Computed values

L12 Ni3Sn by PET-OMat-S (machine-learned potential) (remark: without LO-TO splitting) -> highest optical phonon frequency at Γ 251 cm⁻¹
Sc2HfS4 (space group Cmmm) by HSE06 (remark: without LO-TO splitting) -> highest optical phonon frequency at Γ 352 cm⁻¹
CaIn2O4 (calcium indate) (space group Fd-3m, No. 227) by HSE06 (remark: without LO-TO splitting) -> highest optical phonon frequency at Γ 605 cm⁻¹
Fe5Ga (space group Cmmm, No. 65), under biaxial strain of -0.8% in the (001) plane by PBEsol (remark: without LO-TO splitting) -> highest optical phonon frequency at Γ 318 cm⁻¹
CH2N4 (space group P1, No. 1), under an applied pressure of 6 GPa by rVV10 (remark: without LO-TO splitting) -> highest optical phonon frequency at Γ 3294 cm⁻¹
NiRu (space group P4/mmm, No. 123) by r²SCAN (remark: without LO-TO splitting) -> highest optical phonon frequency at Γ 234 cm⁻¹
Nb7Ge (space group Pm-3, No. 200) by HSE06 (remark: without LO-TO splitting) -> highest optical phonon frequency at Γ 272 cm⁻¹
ReInAl2 (space group I4/mmm, No. 139) by PBEsol (remark: without LO-TO splitting) -> highest optical phonon frequency at Γ 311 cm⁻¹
ZrS3 (zirconium trisulfide) (space group P21/m, No. 11), under uniaxial strain of -1.5% in the [010] direction by PET-OMat-S+D3(BJ) (machine-learned potential) (remark: without LO-TO splitting) -> highest optical phonon frequency at Γ 514 cm⁻¹; vs experiment: unstrained ZrS3 (P21/m): highest zone-centre phonon 530 cm⁻¹ (298 K, Ag mode, Raman)
Rb2Na2HfTe4 (space group C222) by HISS (remark: without LO-TO splitting) -> highest optical phonon frequency at Γ 219 cm⁻¹
MgInAlO4 (space group R3m, No. 160) by MACE-MPA-0 (machine-learned potential) (remark: without LO-TO splitting) -> highest optical phonon frequency at Γ 670 cm⁻¹
HgYAuGa (space group F-43m, No. 216) by r²SCAN (remark: without LO-TO splitting) -> highest optical phonon frequency at Γ 157 cm⁻¹
HfAlC2 (space group P4/mmm) by PET-OMAD-S (machine-learned potential) (remark: without LO-TO splitting) -> highest optical phonon frequency at Γ 687 cm⁻¹
La2Ag4ZnIn3 (space group Amm2), +4.5% shear strain between [100] and [010] by PET-OMAD-S (machine-learned potential) (remark: without LO-TO splitting) -> highest optical phonon frequency at Γ 220 cm⁻¹
beta1-Cu3Al (space group Fm-3m) by r²SCAN (remark: without LO-TO splitting) -> highest optical phonon frequency at Γ 301 cm⁻¹
CdZn3O4 (space group P-4m2, No. 115) by MACE-MPA-0 (machine-learned potential) (remark: without LO-TO splitting) -> highest optical phonon frequency at Γ 510 cm⁻¹
MgZr2Ti (space group P4/mmm) by PET-MAD-S 1.6 (machine-learned potential) (remark: without LO-TO splitting) -> highest optical phonon frequency at Γ 216 cm⁻¹
RbLi2CuS2 (space group I4/mmm, No. 139) by HSE06 (remark: without LO-TO splitting) -> highest optical phonon frequency at Γ 426 cm⁻¹
Cs3FBr2 (space group P-3m1, No. 164) by SevenNet-0 (machine-learned potential) (remark: without LO-TO splitting) -> highest optical phonon frequency at Γ 149 cm⁻¹
PtSe2 (space group Fd-3m) by PBEsol (remark: without LO-TO splitting) -> highest optical phonon frequency at Γ 225 cm⁻¹
Sc3InN4 (space group Pm-3m), at 1.5 GPa by r²SCAN (remark: without LO-TO splitting) -> highest optical phonon frequency at Γ 549 cm⁻¹
chalcostibite copper antimony disulfide (space group Pnma, No. 62) by PET-OMat-S (machine-learned potential) (remark: without LO-TO splitting) -> highest optical phonon frequency at Γ 327 cm⁻¹; vs experiment: CuSbS2 (chalcostibite, Pnma): highest zone-centre phonon 335 cm⁻¹ (film, Raman)
1T-SnSe2 (space group P-3m1), -1.5% biaxial strain in the (0001) plane by rev-vdW-DF2 (remark: without LO-TO splitting) -> highest optical phonon frequency at Γ 244 cm⁻¹
YZn3InO6 (space group R3m, No. 160), lattice fixed to that of ScZn3InO6 by r²SCAN (remark: without LO-TO splitting) -> highest optical phonon frequency at Γ 744 cm⁻¹
BaIn2H2 (space group P-3m1, No. 164) by PET-OMAD-S (machine-learned potential) (remark: without LO-TO splitting) -> highest optical phonon frequency at Γ 1087 cm⁻¹
TiRuTe (space group F-43m, No. 216) by r²SCAN (remark: without LO-TO splitting) -> highest optical phonon frequency at Γ 232 cm⁻¹
MgInF6 (space group Fm-3m) by LDA (remark: without LO-TO splitting) -> highest optical phonon frequency at Γ 579 cm⁻¹
SrMg2Sn2 (space group I4/mmm, No. 139), under uniaxial strain of +1.2% in the [110] direction by HSE06 (remark: without LO-TO splitting) -> highest optical phonon frequency at Γ 248 cm⁻¹
cubic titanium disulfide (space group Fd-3m, No. 227), [110]–[001] shear strain: +4.5% by PET-OMat-S (machine-learned potential) (remark: without LO-TO splitting) -> highest optical phonon frequency at Γ 366 cm⁻¹
Fe3MgSn2 (space group P6/mmm, No. 191) by PBEsol (remark: without LO-TO splitting) -> highest optical phonon frequency at Γ 342 cm⁻¹
Mg2HfZr7Zn2 (space group I4mm), +3% uniaxial strain along [001], other dimensions held by MACE-MPA-0 (machine-learned potential) (remark: without LO-TO splitting) -> highest optical phonon frequency at Γ 220 cm⁻¹
KCo2P2 (space group I4/mmm) by PBEsol (remark: without LO-TO splitting) -> highest optical phonon frequency at Γ 404 cm⁻¹